crystal  space group  system  theory  result  expt.
monoclinic Zn3CdO4  Pm  +3% biaxial strain in the (001) plane  r2SCAN  hole eff. mass (directional harmonic avg.) 0.398 mₑ  -
Cd2AsBr  P3m1  -  PET-OMat-S+D3(BJ) (machine-learned potential)  cell volume per atom 31 Å³ per atom  -
monoclinic Zn3STe2  Cm  -3% biaxial strain in the (010) plane  PBE  calculated smallest valence-to-conduction band gap at the same k-point 0.603 eV  -
trigonal Al3GaN4  P3m1  -1.6% uniaxial strain along [0001]  HSE06@PBE  calculated smallest valence-to-conduction band gap at the same k-point 4.851 eV  Al3GaN4 (alloy, P63mc): band gap 5.2 eV (film, doped, 295 K, photoluminescence)
tetragonal TaZrSr2O6  P4/mmm  -  PBEsol  ΔEf -3.2 eV/atom  -
monoclinic Sn4S5Se3  Cm  -1% biaxial strain in the (001) plane  PBEsol  E(ε) − E(0) 1.492 meV atom⁻¹; mean in-plane stress (negative in compression) -0.950 GPa  -
Cs3Rb  Fm-3m  -2% biaxial strain in the (111) plane  PBE  near-Fermi-level density of states (DOS, window half-width ≈ 0.2 eV) 1.076 states/eV per atom; mean Fermi speed 4.466 10⁵ m/s  -
trigonal Al3P2As  P3m1  -  GW (G0W0 from LDA)  calculated electronic band gap 1.8 eV  -
rhombohedral Bi3Sb  R3m  +1.5% biaxial strain in the (0001) plane  PBEsol  E(ε) − E(0) 3.707 meV atom⁻¹; mean in-plane stress (negative in compression) 1.166 GPa  -
zinc-blende GaAs  F-43m  -  Tersoff (force field)  Voigt–Reuss–Hill shear modulus 38.61 GPa; E_VRH 98.58 GPa; C11 123.9 GPa; C12 48.32 GPa; C44 39.18 GPa  shear modulus 46.6 GPa, Young's modulus 117 GPa, C11 118 GPa (cubic, single crystal, 298 K), C12 53.8 GPa (zincblende, 300 K, recommended value), C44 59.4 GPa (zinc blende)
NbMo3N4  P-6m2  -  PET-OMat-S (machine-learned potential)  cell volume per atom 10 Å³ per atom  -
delta-TiN  -  -2% biaxial strain in the (001) plane  MEAM (force field)  E(ε) − E(0) 17.88 meV atom⁻¹; mean in-plane stress (negative in compression) -15.78 GPa  -